LDA run on ordered Ta0.25Nb0.75N [Pm], +0.5% uniaxial strain along [010] finished: density of states within about 0.2 eV of the Fermi level = 0.297 states/eV per atom
PET-OMat-S (machine-learned potential) run on hexagonal La2O3, +1% biaxial strain in the (0001) plane finished: volume = 16.7 Å³ per atom [observed: unstrained La2O3 (Ia-3): volume 18.62 Å³/atom (diffraction)]
PET-OMat-S (machine-learned potential) run on ordered Sn0.25Ge0.75Te [R-3m] finished: formation energy = -0.13 eV per atom
PBEsol run on Zn3SeTe2 [I-4m2], +2.4% uniaxial strain along [001] finished: mean electron effective mass = 0.08 electron masses